Formula & Space group & Case & Method & Remark & Result & lab value \\
\hline
HfZr2TiSi4 & Pm & +0.8% biaxial strain in the (100) plane & GGA-PBEsol & - & volume per atom 16.7 Å^3/atom & - \\
In$_{2}$AlSb$_{3}$ & P3m1, no. 156 & - & PBE0 & - & calculated band-gap energy 1.76 eV & - \\
In$_{2}$TeSe & - & two-dimensional crystal & HSE06 & - & calculated direct gap E$_{g}$,dir 2.056 eV & - \\
Al5As3Sb2 & C2 & - & PET-OMAD-S+D3(BJ) (machine-learned potential) & - & lowest Γ-point phonon frequency excluding acoustic modes (imaginary reported as negative) 83.73 1/cm & - \\
Pr$_{6}$MnPt$_{7}$Cd$_{16}$ & Fm-3m, no. 225 & - & GGA-PBE & - & unit-cell edge length a 13.80 Å & - \\
FeRe$_{2}$CSn & P4/mmm, no. 123 & - & GGA-PBE & not the ground state & ΔE$_{f}$ 0.33 eV per atom & - \\
Br$_{3}$Mg$_{2}$PPb & P4/mmm, tetragonal & - & LDA & - & volume per atom 25.3 Å^3/atom & - \\
Ta$_{4}$C & Pm-3m, no. 221 & - & MACE-MPA-0 (machine-learned potential) & - & G$_{H}$ 50.74 GPa; VRH Young's modulus 142.9 GPa; elastic stiffness coefficient c$_{11}$ 324.9 GPa; elastic stiffness coefficient c$_{12}$ 224.5 GPa; elastic stiffness coefficient c$_{44}$ 51.11 GPa & - \\
MoO3 & Cmcm & -1.6% biaxial strain in the (010) plane & rev-vdW-DF2 & doubtful: the gap is so narrow that the bands may be crossed or inverted & calculated direct gap E$_{g}$,dir 0.934 eV & MoO3 (orthorhombic alpha-MoO3, Pnma): smallest direct gap 3.2 eV (nanostructure, diffuse reflectance spectroscopy) \\
wurtzite GaN & - & uniaxial strain ε = +2% along [0001] & GGA-PBEsol & - & unit-cell edge length a 3.170 Å; c lattice constant 5.287 Å; crystallographic density D$_{x}$ 6.043 g cm⁻³; mean nearest-neighbor separation 1.949 Å; minimum first-shell distance around Ga 1.949 Å; maximum first-shell bond length around gallium 1.973 Å & unstrained GaN (P63mc): a = 3.189, c = 5.185 Å (300 K), density 6.1 g/cm³ (298 K) \\
Cs$_{3}$Mn$_{2}$NiO$_{6}$ & P1, no. 1 & - & PBE+U & - & volume per atom 19.6 Å^3/atom & - \\
Li$_{2}$TaNbO$_{6}$ & Fm-3m, no. 225 & 2.5 GPa & r²SCAN & - & calculated direct gap E$_{g}$,dir 2.452 eV & - \\
2H-SiGe & - & +3% equibiaxial strain in (0001) & PET-OMat-S (machine-learned potential) & without LO-TO splitting & top zone-centre optical mode 382 1/cm & Si0.5Ge0.5 (diamond-type random alloy, Fd-3m): highest zone-centre phonon 490 cm⁻¹ (film, 300 K, Raman scattering) \\
WSn$_{2}$NbS$_{8}$ & P3m1, no. 156 & - & PBE+D3(BJ) & - & crystallographic density D$_{x}$ 5.367 g cm⁻³; mean nearest-neighbor separation 2.517 Å; unit-cell edge length a 3.400 Å; c lattice constant 23.82 Å; mean bond length between the Nb site and its 6 nearest neighbours 2.489 Å & - \\
Si2AsP & - & sheet & AM05 & - & ionisation energy 5.46 eV & - \\
Ta$_{2}$VTiSi$_{4}$ & Pmm2, no. 25 & - & PET-OMAD-S (machine-learned potential) & without LO-TO splitting & top zone-centre optical mode 433 1/cm & - \\
MnSb & P6$_{3}$/mmc, no. 194 & - & LDA & - & average DOS within approximately ±0.2 eV of the Fermi level 1.016 states/eV per atom; Fermi velocity averaged over the Fermi surface 2.507 10⁵ m/s; electron spin polarization in an energy window around E$_{F}$ -40.24 %; maximum spin magnetic moment on a single atom 2.563 μB & ordered moment 3.3 μB (NiAs type, powder, for Mn, 293 K, magnetic form factor extrapolated to zero scattering vector, neutron diffraction) \\
CdSc2S4 & I-4 & - & WC & - & ΔE$_{f}$ -1.39 eV per atom & - \\
HfMoN$_{2}$ & Imm2, no. 44 & uniaxial strain ε = -1% along [100] & GGA-PBE & - & maximum first-shell bond length around nitrogen 2.285 Å; mean transverse normal strain 0.229 % & - \\
cubic perovskite KSnI3 & Pm-3m & - & WC & - & ΔE$_{f}$ -1.08 eV per atom & - \\
ScAl$_{4}$BN$_{6}$ & P3m1, no. 156 & - & HSE06 & - & calculated band-gap energy 3.61 eV & - \\
SrGa$_{2}$Al$_{2}$ & Imm2, no. 44 & - & GGA-PBE & - & average DOS within approximately ±0.2 eV of the Fermi level 0.227 states/eV per atom & - \\
W3MoS5Se3 & Pm & at 8 GPa & rev-vdW-DF2 & - & calculated band-gap energy 0.53 eV & - \\
Al4N3P & P-6m2 & - & r2SCAN+D3(BJ) & - & m$_{e}$* 0.26 m0 & - \\
Ga$_{3}$AlAs$_{3}$Sb & P3m1, no. 156 & +2.4% equibiaxial strain in (10-10) & r²SCAN & doubtful: so small a gap may close between the k-points & calculated band-gap energy 0.02 eV & - \\
Hf$_{2}$SnGeO$_{8}$ & Immm, no. 71 & uniaxial strain ∥ [100]: +2.4%, transverse dimensions constant & GGA-PBEsol & - & ε$_{s}$ 20.6 & - \\
HfPtSe$_{4}$ & P2/m, no. 10 & +1.5% equibiaxial strain in (100) & PET-OMat-S+D3(BJ) (machine-learned potential) & - & volume per atom 22.9 Å^3/atom & - \\
In$_{3}$GaTeSe$_{3}$ & Cm, no. 8 & uniaxial strain ∥ [001]: +2%, transverse dimensions constant & PBE+D3(BJ) & - & strain energy 1.956 meV/atom; uniaxial stress (tension positive) 1.253 GPa & - \\
C15 SrPd2 & Fd-3m & on the lattice of SrRh2 & GGA-PBEsol & - & mean nearest-neighbor separation 2.852 Å; mean bond length between the Pd site and its 6 nearest neighbours 2.697 Å & - \\
BaCaNI & Pmm2 & at 1 GPa & LAK & doubtful: so small a gap may close between the k-points & calculated band-gap energy 0.03 eV & - \\
cubic AlSb & - & -2.4% equibiaxial strain in (001) & PET-MAD-S 1.6+D3(BJ) (machine-learned potential) & - & volume per atom 28.4 Å^3/atom & unstrained AlSb (F-43m): volume 28.86 Å³/atom (diffraction) \\
HfSn$_{3}$O$_{8}$ & I-42m, no. 121 & 7.5 GPa & GGA-PBEsol & - & volume per atom 10.9 Å^3/atom & - \\